Calculations on osbornite (TiN) with OFR2 (remark: without LO-TO splitting) yield a highest zone-center phonon frequency of 532 cm⁻¹.

Calculations on the La-Au compound LaAu in #62 with DFT-r2SCAN yield a formation energy of -0.90 eV per atom.

Calculations on CdI2-type VCl2 in P-3m1 with DFT (LDA) yield a volume of 18.3 Å³ per atom.

With SCAN, we obtain for CsCl-type ScAg a lattice constant a of 3.393 Å. As measured, it has a = 3.412 Å (experimental lattice constant quoted from earlier work).

With PBE+D3, we obtain for MgAl2O4 spinel in Fd-3m (remark: the highest of several) a LO phonon at Γ of 831 cm⁻¹.

Calculations on aluminum bromide (AlBr3) in #14 with RPBE (remark: it relaxed far from the starting structure) yield a formation energy of -1.17 eV per atom. When it is measured, the formation enthalpy is -511 kJ/mol, or -1.32 eV/atom (298 K).

With BEEF-vdW, we obtain for ruthenium titanium silicide (Ru2TiSi) in #225 a volume of 13.5 Å³ per atom.

With RPBE, we obtain for perovskite DyFeO3 (remark: of the electrons alone, at long wavelengths) a refractive index of 3.15 and a birefringence of 0.158. In experiments on it, the size of the birefringence is 0.034 (orthorhombic perovskite, at 633 nm).

Calculations on Magnéli phase V5O9 with DFT-r2SCAN yield a calculated band gap of 0.00 eV. Experimentally, V5O9 (P-1) has a band gap of 0.2 eV.

Calculations on PdH in Fm-3m with r2SCAN+D4 yield a volume of 8.4 Å³ per atom. In experiments on PdH (Fm-3m), the volume is 8.12 Å³/atom (diffraction).

With DFT-PBEsol, we obtain for orthorhombic GeS2 in #43 a formation energy of -0.33 eV per atom. In experiments on GeS2 (P21/c), the formation enthalpy is -125 kJ/mol (at 298 K, by fluorine bomb calorimetry).

With vdW-DF-cx, we obtain for V5Ge3 in I4/mcm a net magnetic moment of 0.00 μB per atom.

Calculations on α-USi2 with r2SCAN+D3 yield a lattice constant a of 3.921 Å and a lattice constant c of 14.327 Å. In experiments on it, a = 3.922, c = 14.154 Å.

With DFT-HSE06, we obtain for cesium silver bismuth bromide (Cs2AgBiBr6) in #225 a volume of 37.2 Å³ per atom.

Calculations on cadmium rhenium oxide (Cd2Re2O7) in #227 with r2SCAN+rVV10 yield a longitudinal speed of sound of 5.85 km/s, a transverse speed of sound of 3.18 km/s and a Debye temperature of 460 K. As measured, it has a Debye temperature of 458 K.

With rVV10, we obtain for EuF2 in Fm-3m a volume of 16.5 Å³ per atom. In the lab, it shows a volume of 16.23 Å³/atom (diffraction).

Calculations on filled skutterudite CeOs4P12 with r2SCANh yield a volume of 15.4 Å³ per atom.

With DFT-HSE06, we obtain for strontium bismuth oxide (Sr2Bi2O5) in #62 a calculated band gap of 3.27 eV.

With r2SCAN+D3, we obtain for hexagonal ReB2 an isotropic shear modulus of 298 GPa, an isotropic Young's modulus of 701 GPa, an isotropic Poisson's ratio of 0.177, an elastic constant C11 of 687 GPa, an elastic constant C12 of 163 GPa and an elastic constant C13 of 127 GPa. Measurements on ReB2 (P63/mmc) find a shear modulus of 276 GPa (polycrystal, 300 K, resonant ultrasound spectroscopy), a Young's modulus of 712 GPa (polycrystal, nanoindentation), a Poisson's ratio of 0.163 (polycrystal, 300 K, resonant ultrasound spectroscopy), a C11 of 674 GPa (hexagonal ReB2 type, 295 K, resonant ultrasound spectroscopy), a C12 of 192 GPa (hexagonal ReB2 type, 295 K, resonant ultrasound spectroscopy) and a C13 of 185 GPa (295 K, resonant ultrasound spectroscopy).

With rev-vdW-DF2, we obtain for potassium chromium oxide (K2CrO4) in #62 (remark: without LO-TO splitting) a highest zone-center phonon frequency of 947 cm⁻¹.

With r2SCAN0, we obtain for C11b Hf2Cu a formation energy of -0.14 eV per atom.

Calculations on alpha-quartz-type GaAsO4 in #152 with r2SCAN+rVV10 yield a bulk modulus of 40 GPa.

Calculations on δ-Er2S3 in #11 with r2SCAN+D4 (remark: 4f levels left out) yield a calculated least direct gap of 1.78 eV. As measured, it has a band gap of 2.58 eV (monoclinic, single crystal).

With DFT-HSE06, we obtain for niobium iodide (NbI5) in #2 (structure relaxed with r2SCAN+rVV10) a calculated band gap of 1.31 eV. Measurements on NbI5 (phase not stated) find a band gap of 1.0 eV.

With LAK, we obtain for NaClO3 in P213 a calculated band gap of 6.36 eV.

Calculations on monoclinic HfO2 (with r2SCAN cell and atomic positions) with HSE06 with spin-orbit coupling yield a calculated band gap of 5.69 eV. When it is measured, the band gap is 6.0 eV (monoclinic, approximate).

Calculations on orthorhombic SiP with optB88-vdW yield a volume of 21.0 Å³ per atom. In the lab, it shows a volume of 20.64 Å³/atom (293 K, diffraction).

With r2SCAN0, we obtain for TbPO4 in I41/amd an isotropic shear modulus of 67.1 GPa, an isotropic Young's modulus of 177 GPa, an isotropic Poisson's ratio of 0.317, an elastic constant C11 of 301 GPa, an elastic constant C12 of 31.8 GPa and an elastic constant C13 of 105 GPa.

Calculations on AlB2-type UB2 with HSE06+D3 yield a formation energy of -0.68 eV per atom. In the lab, it shows a formation enthalpy of -39.3 kcal/mol (298 K).

With DFT-PBE, we obtain for alpha-SnSe (remark: of the electrons alone, at long wavelengths) a refractive index of 4.17 and a birefringence of 0.373. Measurements on it find a refractive index of 3.9 (orthorhombic distorted rock salt, 300 K).

Calculations on rubidium terbium selenide (RbTbSe2) in #166 with BEEF-vdW yield a formation energy of -1.77 eV per atom.

Calculations on Co2SiO4 in #62 with MS2 yield a spin moment of Co of 2.55 μB. As measured, it has an ordered moment of 3.35 μB (single crystal, for Co, Co2 site (4c), neutron diffraction).